DFT results

CoTiO3 (R-3), -3% biaxial strain in the (10-10) plane
functional: PBE
volume: 10.0 Å³ per atom
measured: unstrained CoTiO3 (R-3): volume = 10.27 Å³/atom (diffraction)

PbTiO3 (R3m)
functional: PBEsol
volume: 12.5 Å³ per atom
measured: PbTiO3 (P4mm): volume = 12.62 Å³/atom (298 K, diffraction)

SrHf5 intermetallic (P2/m), under uniaxial strain of +2.25% in the [010] direction
functional: r²SCAN
volume: 25.5 Å³ per atom

hexagonal close-packed Ir, at 5 GPa
functional: MEAM (force field)
volume: 14.0 Å³ per atom
measured: Ir (Fm-3m) at ambient pressure: volume = 14.15 Å³/atom (diffraction)

famatinite-type Cu3AsSe4
functional: PET-OMat-S (machine-learned potential)
volume: 22.1 Å³ per atom

manganese zirconium tin oxide Mn2ZrSnO6 (R3)
functional: rigid-ion Morse (force field)
volume: 12.1 Å³ per atom

rhodium antimonide RhSb3 (Im-3), +1.2% (001) biaxial strain
functional: MACE-MPA-0 (machine-learned potential)
volume: 26.1 Å³ per atom
measured: unstrained RhSb3 (Im-3): volume = 24.59 Å³/atom (diffraction)

ordered RuGe0.25Si0.75 (R3), +4.5% (11-20) biaxial strain
functional: PET-OMat-S (machine-learned potential)
volume: 14.4 Å³ per atom

hafnium tungsten titanium oxide HfWTi2O8 (P-4m2), +2% (110) biaxial strain
functional: PBE
volume: 12.8 Å³ per atom

lead selenide PbSe (Fm-3m), at 4 GPa
functional: GFN1-xTB (tight binding)
volume: 25.0 Å³ per atom
measured: PbSe (Fm-3m) at ambient pressure: volume = 28.45 Å³/atom (120 K, diffraction)

Hf2ZrTiO8 (P-42m)
functional: revPBE
volume: 11.2 Å³ per atom

Ga2NBr (P3m1)
functional: rVV10
volume: 21.2 Å³ per atom

ordered Mg0.375Zn0.625O (Pm)
functional: MACE-MPA-0+D3(BJ) (machine-learned potential)
volume: 12.5 Å³ per atom

MnFe (P4/mmm), -4.5% biaxial strain in the (100) plane
functional: PBEsol
remark: doubtful
volume: 9.5 Å³ per atom

tantalum platinum telluride TaPt2Te6 (C2/m), at 3 GPa
functional: LDA
volume: 24.3 Å³ per atom

Ag2CuSn3 intermetallic (P63/mmc)
functional: MACE-MPA-0 (machine-learned potential)
volume: 22.5 Å³ per atom